Computed values

Formula & Space group & System & experimental value & Functional & Remark & Result \\
\hline
Sc$_{3}$WO & Pm$\bar{3}$m, cubic & on the lattice of Sc3NbO & - & DFT-PBEsol & - & computed band gap 0.00 eV \\
SrMgAuSi$_{2}$ & F222, orthorhombic & - & - & r2SCAN+SOC & - & volume 20.4 Å³/atom \\
NaCrTiS$_{4}$ & Cm, monoclinic & at 2.5 GPa & - & optB86b-vdW & - & largest spin moment on one atom 2.610 μB \\
rhombohedral Sb2Te3 & R-3m & +3.6% shear strain between [1-100] and [11-20] & unstrained Sb2Te3 (rhombohedral layered tetradymite type, R-3m): highest zone-centre phonon = 165.3 cm⁻¹ (single crystal, 300 K, Raman spectroscopy) & r2SCAN+D3(BJ) & without LO-TO splitting & top optical phonon 173 cm-1 \\
LaAg$_{3}$Al$_{2}$ & P6/mmm, hexagonal & - & volume = 20.21 Å³/atom (diffraction) & DFT-PBEsol & - & volume 19.7 Å³/atom \\
AgPbTeF & P4/nmm, tetragonal & at 3 GPa & - & DFT-PBEsol & without LO-TO splitting & top optical phonon 239 cm-1 \\
GaB$_{2}$As$_{3}$ & Imm2, orthorhombic & - & - & DFT-PBEsol & - & volume 16.3 Å³/atom \\
Zr$_{3}$SiO & Cmcm, orthorhombic & - & - & HSE12 & - & volume 16.3 Å³/atom \\
Ga4As3P & Amm2 & - & - & DFT-PBEsol & - & highest zone-centre vibration of the computed cell 355.5 cm⁻¹; energy of mixing from GaAs and GaP in the P42/mnm structure 5.590 meV/atom \\
Mg$_{2}$AsN$_{3}$ & Cmc2$_{1}$, orthorhombic & - & - & DFT (r2SCAN) & - & hole mass (harmonic mean over directions) 1.315 m_e \\
Ti$_{2}$Ge$_{3}$C$_{5}$ & P3m1, trigonal & - & - & PET-MAD-S 1.6 (machine-learned potential) & - & lowest optical phonon at the zone centre (negative if imaginary) 85.81 cm⁻¹; mean lattice thermal conductivity at 300 K 93.30 W/(m K); lattice thermal conductivity across the c axis at 300 K 114.8 W/(m K); lattice thermal conductivity along the c axis at 300 K 50.27 W/(m K); mean lattice thermal conductivity at 300 K with a single isotope of each element 158.6 W/(m K) \\
La$_{2}$Zn$_{2}$PSbO$_{2}$ & P4mm, tetragonal & -1.5% uniaxial strain along [100] & - & DFT (r2SCAN) & - & computed smallest direct gap 0.297 eV \\